| Formula | Symmetry | Case | Functional | Remark | Result | experiment |
|---|---|---|---|---|---|---|
| Mo4BP3 | Cmcm | - | r²SCAN | - | volume 13 Å³ per atom | - |
| TaReFe2B2 | Pmn21 | - | r²SCAN | - | density 13.05 g/cm³; cohesive energy 6.61 eV/atom; states at Fermi level 0.541 per eV per atom | - |
| CaNiSi | Imm2 | - | r²SCAN | - | density 4.07 g/cm³; energy above competing phases 125 meV/atom; cohesive energy 4.27 eV/atom; states at Fermi level 0.45 per eV per atom | - |
| Mg2Ni3O6(OH)4 | P1 | no spin | r²SCAN | - | calculated least direct gap 0.98 eV | - |
| LiLu3Co2C3 | Cccm | non-spin-polarized | r²SCAN | - | volume 14 Å³ per atom | - |
| MnFeCu | P4/nmm | - | r²SCAN | - | largest atomic moment 3.68 μB; magnetisation 1.98 T; size of the spin polarisation at Fermi level 43 %; lead of parallel spins over the best other order 15 meV per magnetic atom | - |
| Mg2Al2Se5 | C2 | - | HSE06 | - | calculated least direct gap 3.25 eV | - |
| TiVSe2 | P-3m1 | - | r²SCAN | - | density 5.75 g/cm³; cohesive energy 4.73 eV/atom; states at Fermi level 0.11 per eV per atom | - |
| CeAuNS | P4/nmm | no spin | r²SCAN | - | volume 18 Å³ per atom | - |
| Rb4Mn3Br12 | R-3m | - | r²SCAN+U+rVV10 | - | volume 31 Å³ per atom | - |
| Lu2SnTe4 | P4122 | - | r²SCAN+rVV10 | - | net moment 0.0 μB per atom | - |
| GdPtIn | Pnma | - | r²SCAN | - | net moment 2.4 μB per atom | - |
| AgBaSmTe3 | Cmcm | no spin | PBE | 4f levels left out | calculated least direct gap 1.01 eV | - |
| NaMn3O6 | Cmcm | - | r²SCAN+rVV10 | - | density 3.93 g/cm³; energy above competing phases 41 meV/atom; cohesive energy 4.95 eV/atom | - |
| C15 LaOs2 (111) surface | - | - | r²SCAN | - | work function 2.4 eV | - |
| ScTaN2 | P63/mmc | - | r²SCAN | - | bulk modulus 293 GPa | - |
| CrMn3P4 | Pm | - | PBE | - | energy of formation -0.6 eV per atom | - |
| NaBeSb | P4/nmm | - | HSEsol | - | net moment 0.0 μB per atom | - |
| RaSr2TeO6 | R3 | - | r²SCAN | - | volume 16 Å³ per atom | - |
| Sr2VMoO6 | Fmm2 | - | r²SCAN+U | - | largest atomic moment 1.34 μB; magnetisation 0.00 T; lead of parallel spins over the best other order -55 meV per magnetic atom | - |
| Na6CuPd2O6 | Immm | - | r²SCAN | - | calculated band gap 1.6 eV | - |
| Mn3NiPt2Sb3 | Imm2 | - | r²SCAN | - | density 9.50 g/cm³; energy above competing phases 8 meV/atom; cohesive energy 4.23 eV/atom; states at Fermi level 0.29 per eV per atom | - |
| LuCo6Ge6 | P6/mmm | - | r²SCAN | - | density 9.46 g/cm³; energy above competing phases 55 meV/atom; cohesive energy 4.51 eV/atom; states at Fermi level 0.34 per eV per atom | - |
| vanadium monoboride (VB) | Pnma | non-spin-polarized | r²SCAN | - | calculated band gap 0.0 eV | VB (Cmcm): band gap 0 eV (metallic, no gap) |
| TaW | Fd-3m | - | r²SCAN | - | net moment 0.0 μB per atom | - |
| RbK5O3 | R-3m | - | HSE06 | - | calculated least direct gap 2.18 eV | - |
| CsCrBr4 | C2/c | - | PBE | - | net moment 0.5 μB per atom | - |
| CsAgCl2 | P3121 | - | r²SCAN | - | volume 37 Å³ per atom | CsAgCl2 (Cmcm): volume 29.84 Å³/atom (diffraction) |
| Li3MnFe3O8 | R-3m | - | r²SCAN+U | - | largest atomic moment 3.99 μB; magnetisation 0.00 T; lead of parallel spins over the best other order -23 meV per magnetic atom | - |
| Na2CdS2 | Pbcn | temperature: 800 | PET-MAD, by classical dynamics at 300 K | - | linear thermal expansion at 300 K in dynamics under a universal potential 21.4 10⁻⁶/K | - |
| LaReN3 | R-3c | - | r²SCAN | - | density 9.96 g/cm³; energy above competing phases -92 meV/atom; cohesive energy 6.11 eV/atom; states at Fermi level 0.21 per eV per atom | - |
| YMoC2 (102) surface | Pnma | - | r²SCAN | - | work function 3.3 eV | - |